First-principles data

According to HSE06@PBE, AgH4GaO4 (P2/m) (at 3 GPa) has a calculated band-gap energy of 2.72 eV.
At the DFT-LDA level, MnPd (P4/mmm, No. 123) (remark: doubtful: the run may have ended in a false, metastable or unconverged electronic or spin state) shows a ΔE$_f$ of 0.01 eV atom⁻¹.
At the rev-vdW-DF2 level, C (R-3m) (+1.6% biaxial strain in the (0001) plane) shows a strain along the (0001) plane normal of 0.368 %.
At the r2SCAN meta-GGA level, LaCu3Pt2 (P6/mmm) (+1.6% uniaxial strain along [1-100]) shows an average transverse strain of -0.516 %.
At the DFT-LDA level, CsCl-type AlCo shows a D(E) averaged from about 0.2 eV below to about 0.2 eV above E$_F$ of 0.389 states/eV per atom.
According to DFT (PBE), wurtzite GaP (P63mc) has an elastic stiffness coefficient c$_{33}$ of 174.1 GPa, an elastic stiffness coefficient c$_{44}$ of 41.55 GPa, a polycrystalline Poisson's ratio ν (Hill average) of 0.227, a calculated Vickers hardness (empirical relation) of 7.632 GPa, a longitudinal sound velocity v$_l$ (polycrystalline) of 5.977 km s⁻¹ and an aggregate shear-wave velocity V$_S$ of 3.551 km s⁻¹. Experiment gives GaP (F-43m) a Poisson's ratio of 0.31 (single crystal), a longitudinal speed of sound of 6.32 km/s (298 K) and a transverse speed of sound of 3.75 km/s. Experiment gives GaP (zincblende, F-43m) a Knoop hardness of 964 kgf/mm².
At the HSE06@PBE level, an isolated sheet of InBiSe$_2$Te (remark: doubtful) shows an ionization potential of 6.21 eV.
According to DFT-LDA, an isolated sheet of GeSe has an ionization potential of 4.41 eV.
According to SevenNet-l3i5 (machine-learned potential), Sn2CGe (Cm) has a V/N of 22.1 Å³ per atom.
According to DFT-LDA, Sn$_2$SeTe (Amm2, No. 38) ((001)-plane biaxial strain: +1.5%) has a V/N of 28.6 Å³ per atom.
According to GW (G₀W₀@PBEsol), In$_2$AlN$_3$ (P$\bar{3}$m1, No. 164) has a calculated band-gap energy of 1.59 eV.
At the DFT (PBE) level, an isolated sheet of BiCl$_3$ shows a ΔE$_f$ of -1.05 eV atom⁻¹.
According to GLLB-SC, HgCd$_2$MgSe$_4$ (Pmm2, No. 25) (+1.5% axial strain in the [010] direction) has an effective mass of electrons of 0.11 m_0.
According to DFT (PBEsol), Nb$_3$Sb (Pm$\bar{3}$n, No. 223) ((111)-plane biaxial strain: +2%) has a V/N of 18.3 Å³ per atom. In the lab, unstrained Nb3Sb (Pm-3n) shows a volume of 18.24 Å³/atom (diffraction).
At the DFT-LDA level, an isolated sheet of GeS (cell parameters taken from GeSe) shows an ionization potential of 5.26 eV.
According to RPBE, Zr$_2$PbCaO$_6$ (Amm2, No. 38) (under 16 GPa) has a calculated band-gap energy of 2.98 eV.
At the DFT-LDA level, a sheet of GaS (+1.5% biaxial strain in its plane) shows an EA of 4.50 eV.
According to WC, PbSiGe2 (R3m) has a D(E) averaged from about 0.2 eV below to about 0.2 eV above E$_F$ of 0.147 states/eV per atom.
According to HSE06+D3(BJ), Cu$_5$Ag$_3$O$_4$ (Cm, No. 8) has a calculated minimum direct band gap of 1.441 eV.
According to PW91, 1T-HfSe$_2$ (P$\bar{3}$m1, No. 164) ((0001)-plane biaxial strain: +1%) has a calculated band-gap energy of 0.27 eV. When unstrained HfSe2 (P-3m1) is measured, the band gap is 1.1 eV.
According to DFT-LDA, AlGaAsSb (P3m1, No. 156) (uniaxially strained by +3.6% along [1$\bar{1}$00], zero transverse strain) has a calculated band-gap energy of 0.00 eV.
At the DFT (PBEsol) level, AlYN$_2$ (P4/mmm, No. 123) (remark: without LO-TO splitting) shows a highest optical phonon frequency at Γ of 610 cm-1.
At the LDA+U level, FeNa$_2$O$_3$ (Cmc2$_1$, No. 36) ((001)-plane biaxial strain: -0.5%) shows a magnetic moment per atom of 0.00 μ_B/atom.
According to PET-OMat-S (machine-learned potential), TlScSe$_2$ (R$\bar{3}$m, No. 166) has a ΔE$_f$ of -1.26 eV atom⁻¹.